Calculated properties

At the LAK level, wüstite (FeO) shows a V/N of 9.9 Å³ per atom. Experiment gives it a volume of 10.12 Å³/atom (298 K, diffraction).

At the diffusion Monte Carlo level, zinc-blende ZnSe in F-43m (on the r2SCAN structure) shows an atomization energy per atom of 2.75 eV atom⁻¹. Experiment gives it a cohesive energy of 2.58 eV per atom (printed per chemical bond, four bonds per atom pair).

According to AM05, olivine-type BeAl2O4 has a unit-cell parameter a of 9.432 angstrom, a b of 5.490 angstrom and a lattice parameter c of 4.438 angstrom. When BeAl2O4 (Pnma) is measured, a = 9.404, b = 5.476, c = 4.427 Å (diffraction, on the paper's own axes).

According to SCAN, Br3 Cs1 Mn1 in No. 194 has an enthalpy of formation of -1.57 eV atom⁻¹.

According to B3LYP, perovskite PrScO3 (remark: of the electrons alone, at long wavelengths) has an optical refractive index of 2.06 and a birefringence Δn of 0.0472. When PrScO3 (Pnma) is measured, the refractive index is 2.2 (film, ellipsometry at 400 nm).

According to r2SCAN+rVV10, B31 RhGe has a V/N of 14.9 Å³ per atom. Experimentally, it has a volume of 15.01 Å³/atom (diffraction).

According to optB88-vdW, cubic Laves phase GdIr2 has a unit-cell parameter a of 7.610 angstrom. In experiments on it, a = 7.55 Å (C15 Cu2Mg type).

At the BLYP level, TmPO4 in I41/amd shows an elastic stiffness coefficient c33 of 354 GPa, an elastic stiffness coefficient c44 of 75.0 GPa and an elastic stiffness coefficient c66 of 23.7 GPa. Experimentally, TmPO4 (I41/amd) has a C44 of 67 GPa (zircon, earlier measurement) and a C66 of 16 GPa (zircon, earlier measurement).

At the r2SCAN+rVV10 level, YCrO4 in I41/amd shows a net magnetization of 0.17 μ_B/atom.

At the rVV10 level, GaBr3 in P21/c shows a unit-cell parameter a of 8.875 angstrom, a b of 5.503 angstrom, a lattice parameter c of 10.888 angstrom and an angle β between lattice vectors a and c of 107.53 deg.

According to rVV10, LaTe3 in Cmcm has a unit-cell parameter a of 4.485 angstrom, a b of 26.866 angstrom and a lattice parameter c of 4.485 angstrom. Experimentally, it has a = 4.404, c = 4.421 Å (single crystal, synchrotron X-ray diffraction, on the paper's own axes).

According to r2SCAN+D3, Cl4 O1 W1 in No. 79 (remark: D3 may have made this false; the highest of several in any direction) has a LO phonon frequency at Γ of 921 1/cm.

At the r2SCAN0 level, Ba4 Ga5 Li1 Se12 in No. 114 (lattice parameters and atomic positions from r2SCAN+rVV10) shows a calculated band gap of 3.92 eV.

According to r2SCANh, tetragonal CsPb2Br5 in No. 140 (lattice parameters and atomic positions from r2SCAN+rVV10) has a calculated E_g (direct) of 4.22 eV.

At the r2SCAN+rVV10 level, spinel ZnCr2S4 in Fd-3m shows a unit-cell parameter a of 9.967 angstrom. Measurements on it find a = 9.92 Å (spinel).

According to PBE, Br2 Cu1 O2 Sr2 in No. 139 has a net magnetization of 0.00 μ_B/atom.